Y3TaO7 (Cmcm); r²SCAN; magnetic moment: 0.0 μB per atom
LiMg2Cu3 (P63/mmc); r²SCAN; shear modulus G: 40 GPa; Young's modulus: 102 GPa
MnPd2 (Pnma); r²SCAN; mass density: 9.98 g/cm3; formation energy with respect to competing phases: -14 meV/atom; E_coh: 4.26 eV atom⁻¹; total density of states (TDOS) at E_F: 0.20 per eV per atom
CdZnSe2 (P-4m2), (100) surface; r²SCAN+rVV10; E_vac − E_CBM (semilocal DFT): 4.51 eV; E_vac − E_VBM (semilocal DFT): 5.87 eV
Ba3MgAs2F2 (P-1); r²SCAN; E_form: -2.3 eV atom⁻¹
Rh4Ge3Sb6Se3 (R-3); r²SCAN+rVV10; volume: 23 Å^3/atom
Cs4Rb2MgV2O8Te (P-3m1); r²SCAN; formation energy with respect to competing phases: 24 meV/atom
Ag24OS7Br8 (P-1), (010) surface; r²SCAN (remark: perhaps lowered by a distortion); surface energy per unit area: 0.2 J m-2
Cs4Ni2Te5S (P1); r²SCAN+rVV10; bulk modulus B_0: 20 GPa
Ni6Zn2C (P4/mmm), (100) surface; r²SCAN; surface energy per unit area: 2.0 J m-2
Mg4InPTe4 (Cmc21); HSE06; magnetic moment: 0.0 μB per atom
Be2Si2C3 (P42/nmc); r²SCAN; mass density: 2.97 g/cm3; formation energy with respect to competing phases: 133 meV/atom; E_coh: 5.84 eV atom⁻¹
Au3In7 (Im-3m), (111) slab; r²SCAN; vacuum work function: 4.0 eV
NaLaTi2O6 (R32); r²SCAN (remark: no self-trapped carrier was found); self-trapping energy E_ST for electrons: 0.00 eV
HfSnO4 (Cmmm), (010) slab; r²SCAN; ionization potential (IP): 7.7 eV
TiPdSi (Pnma); r²SCAN; shear modulus G: 94 GPa; Young's modulus: 241 GPa
Ba2Cu2ThSe5 (C2/m); HSE06; calculated energy gap: 1.6 eV
NaCa3GaSb2Te2 (P21/c); r²SCAN; volume: 30 Å^3/atom
VNiPt2 (P4/mmm); r²SCAN; E_form: -0.5 eV atom⁻¹
Nb6Si2O11 (P-3m1); HSE06; calculated smallest direct gap: 0.80 eV
Ba6Pb2Ti3SnO18 (Cm); r²SCAN; magnetic moment: 0.0 μB per atom
Hf3H2Te2 (I41/acd), (001) slab; r²SCAN; surface energy per unit area: 0.1 J m-2
NiCuZn2 (Pmmn), (101) surface, no spin; r²SCAN; vacuum work function: 4.5 eV
MnAuHg (P4/nmm), (110) surface; r²SCAN; surface energy per unit area: 0.7 J m-2
TaWGe (P-62m); r²SCAN; volume: 16 Å^3/atom
HgSi2O4 (F-43m); r²SCAN; shear modulus G: 63.1 GPa; Young's modulus: 167 GPa
Lu3YN4 (P63/mmc), (0001) slab; r²SCAN; surface energy per unit area: 1.1 J m-2
B2 ScPt (Pm-3m); r²SCAN; volume: 18 Å^3/atom [observed: volume 17.45 Å³/atom (diffraction)]
RbNbO3 (R3m); r²SCAN; E_form: -2.7 eV atom⁻¹
CsRbNaTlF6 (F-43m); r²SCAN; bulk modulus B_0: 41 GPa
K7SmIrTa7O24 (P1); r²SCANh; volume: 14 Å^3/atom
Zr2WRu5B2 (P4/mbm); r²SCAN; E_form: -0.6 eV atom⁻¹